Computed values

formula, space group, system, method, result, expt.
hexagonal Fe3Sn, -, -, OFR2, electronic density of states near the Fermi level (within about 0.2 eV) 0.571 states/eV per atom; near-EF spin polarization -2.05 %; maximum atom-resolved spin moment 2.377 μB, "ordered moment = 2.2 μB (for Fe, saturation magnetisation)"
MnCu5, "Cmmm, #65", -, LDA, electronic density of states near the Fermi level (within about 0.2 eV) 0.498 states/eV per atom; near-EF spin polarization -45.15 %; maximum atom-resolved spin moment 3.413 μB, -
Zr3Nb3Ir2, "Pmm2, #25", constrained to the Ti3Nb3Ir2 lattice, r2SCAN, electronic density of states near the Fermi level (within about 0.2 eV) 0.706 states/eV per atom, -
CaIn2Sn2, "P-3m1, #164", -, PBEsol, "electronic density of states near the Fermi level (within about 0.2 eV) 0.275 states/eV per atom; Drude ħω_p (rms average over x, y and z) 3.571 eV; unscreened plasma energy in the basal plane 3.939 eV; bare c-axis plasma frequency ωp,c 2.687 eV; direction-averaged ρλ 28.67 10⁻¹⁶ Ω m²; basal-plane ρλ 24.10 10⁻¹⁶ Ω m²", -
TaW2S2Se4, "P3m1, #156", -, HSE06, electronic density of states near the Fermi level (within about 0.2 eV) 0.359 states/eV per atom, -
La4Pd2Zn2BC, "I4/mmm, #139", -1.2% uniaxial strain parallel to [100], optB88-vdW, electronic density of states near the Fermi level (within about 0.2 eV) 0.684 states/eV per atom, -
Hf2Si, "I4/mcm, #140", "+2.4% biaxial strain parallel to (001), zero out-of-plane strain", HSEsol, electronic density of states near the Fermi level (within about 0.2 eV) 0.332 states/eV per atom; strain energy 23.24 meV/atom; mean in-plane stress (negative in compression) 8.082 GPa, -
Mg2NiPd, "Fm-3m, #225", -, PBEsol, electronic density of states near the Fermi level (within about 0.2 eV) 0.520 states/eV per atom; average Fermi velocity 5.777 10⁵ m/s, -